First-principles data

HSE06 gives a freestanding sheet of SnI$_{2}$ (on the lattice of PbI2) a computed min. direct gap of 3.100 eV.

LDA predicts that cotunnite HfO$_{2}$ has a volume per atom of 9.5 Å^3/atom. In the lab, HfO2 (P21/c) shows a volume of 11.53 Å³/atom (diffraction).

PBE+D3(BJ) predicts that Sn2GePb in Pmm2 has an enthalpy of formation of 0.16 eV per atom.

PW91 gives LuBiSc$_{2}$O$_{6}$ in R32 an enthalpy of formation of -2.95 eV per atom.